DFT results

Cl6INa (#148) by DFT-PBEsol → volume per atom 27 Å³ per atom
RbRhTe2 (#164) by LAK → electron effective mass m* 0.30 m₀
CrMo8W (#2) by DFT-PBEsol → ΔHf 0.0 eV atom⁻¹
Heusler TiRu2Al (Fm-3m) by HSEsol+SOC → volume per atom 13 Å³ per atom
lithium niobate (#99) by DFT-HSE06 → calculated energy gap 3.5 eV [lab value: LiNbO3 (R3c): optical gap 3.8 eV (optical absorption)]
C3MoVW (#174) by DFT-r2SCAN → calculated density 10.15 g cm⁻³, average distance from each atom to its closest neighbor 2.157 Å, a 4.988 Å, length of lattice vector c 2.783 Å, V-site bond length averaged over the 6 nearest neighbours 2.146 Å
Hf2Pt9Ti (#164), (0001) biaxial strain, ε = -2.25% by DFT-r2SCAN → wavenumber of the lowest-lying optical phonon at the Brillouin zone centre (negative if imaginary) 70.14 cm^-1
AsCl5Rb2 (#107) by DFT (LDA) → ΔHf -1.6 eV atom⁻¹
B2 CoFe, (110) biaxial strain, ε = -1.2% by DFT-PBEsol → mean density of states in a window of roughly ±0.2 eV centred on EF 0.801 states/eV per atom, mean carrier speed at the Fermi energy 3.657 10⁵ m/s, spin polarization near the Fermi level -60.53 %, largest on-site spin moment 2.757 μB, strain energy per atom 4.722 meV atom⁻¹, ⟨σ∥⟩ (tension positive) -5.746 GPa [lab value: unstrained Fe0.5Co0.5 (B2, Pm-3m): ordered moment 3 μB (for Fe, ordered alloy, approximate value, polarised neutron diffraction)]
MoNbS4 (#38) by GFN1-xTB (tight binding) (remark: doubtful: it relaxed to a cell whose proportions differ from the given one's by over 8%) → wavenumber of the lowest-lying optical phonon at the Brillouin zone centre (negative if imaginary) 118.2 cm^-1
Ba3Hf2O7 (#139), (100) biaxial strain, ε = -0.75% by MVS → calculated direct band gap 4.496 eV
AlZr3 (P-6m2) by DFT-PBEsol → ΔHf -0.1 eV atom⁻¹
L12 LaSn3 (Pm-3m) by PET-OMat-S (machine-learned potential) → volume per atom 28 Å³ per atom [lab value: volume 27.34 Å³/atom (diffraction)]
Cl3GaI2Na4 (#8) by r2SCAN+rVV10 → ΔHf -1.6 eV atom⁻¹
ordered HgS0.2Se0.2Te0.6 (#160) by DFT-r2SCAN → wavenumber of the lowest-lying optical phonon at the Brillouin zone centre (negative if imaginary) 13.11 cm^-1
CrNi5 (#189) by DFT-r2SCAN → a 4.305 Å, length of lattice vector c 4.073 Å, calculated density 8.773 g cm⁻³, average distance from each atom to its closest neighbor 2.464 Å
Co3PtSi8 (Pm-3m) by HISS → volume per atom 13 Å³ per atom
BrCl2Tl (#8), external pressure of 4.5 GPa by rVV10 → volume per atom 25 Å³ per atom
CdCN2 (R-3m), +3.6% shear strain between [11-20] and [1-100] by DFT-PBEsol (remark: without LO-TO splitting) → ω_max(Γ) 2044 cm^-1
LiRbSe2Zn (#119) by DFT-PBEsol → bulk modulus 29 GPa
NbVAl2 (I4/mmm) by PET-MAD-S 1.6 (machine-learned potential) (remark: doubtful: the cell is unstable against strain in DFT) → elastic stiffness coefficient c11 130.4 GPa, elastic stiffness coefficient c12 176.9 GPa, elastic stiffness coefficient c13 104.3 GPa, elastic stiffness coefficient c33 201.7 GPa, elastic stiffness coefficient c44 97.02 GPa
In3Sb2 (#164) by DFT-PBEsol → mean density of states in a window of roughly ±0.2 eV centred on EF 0.368 states/eV per atom, isotropically averaged Drude plasma energy 4.556 eV, bare in-plane plasma frequency ωp,ab 5.030 eV, bare c-axis plasma frequency ωp,c 3.417 eV, orientationally averaged ρλ figure of merit 20.23 10⁻¹⁶ Ω m², basal-plane ρλ 16.80 10⁻¹⁶ Ω m²
BaGa2Se4 (#66) by DFT-HSE06 → volume per atom 30 Å³ per atom
MnSnS4 (P2/m), +1.5% shear strain between [010] and [001] by rVV10 → magnetic moment 0.5 μB/atom
V4Ni (C2/m), +3% biaxial strain in the (001) plane by MEAM (force field) → volume per atom 13 Å³ per atom
CGe2SiSn4 (#38), under uniaxial strain of -1.6% in the [100] direction by WC → mean density of states in a window of roughly ±0.2 eV centred on EF 0.185 states/eV per atom
NaRhSe2 (R3m) by PET-OMat-S (machine-learned potential) → Voigt–Reuss–Hill shear modulus 21.67 GPa, polycrystalline Young's modulus (Hill) 57.84 GPa, elastic stiffness coefficient c11 100.5 GPa, elastic stiffness coefficient c12 37.91 GPa, elastic stiffness coefficient c13 37.30 GPa, elastic stiffness coefficient c33 98.71 GPa
ordered Hf0.8Zr0.2S1.8Te0.2 (#156) by HSE06+D3(BJ) → mean density of states in a window of roughly ±0.4 eV centred on EF 0.149 states/eV per atom, Voigt–Reuss–Hill shear modulus 31.18 GPa, polycrystalline Young's modulus (Hill) 75.70 GPa, elastic stiffness coefficient c11 142.2 GPa, elastic stiffness coefficient c12 25.11 GPa, elastic stiffness coefficient c13 12.38 GPa
Be2Se5Zn3 (#160) by MACE-MPA-0 (machine-learned potential) → volume per atom 21 Å³ per atom
Ga2LaSb (#123) by HSE12s → volume per atom 24 Å³ per atom
high-temperature tetragonal niobium oxyphosphate, (100) biaxial strain, ε = +0.8% by DFT-r2SCAN → strain energy per atom 1.155 meV atom⁻¹, ⟨σ∥⟩ (tension positive) 1.862 GPa
AuGeSb (#156) by BEEF-vdW → mean density of states in a window of roughly ±0.4 eV centred on EF 0.523 states/eV per atom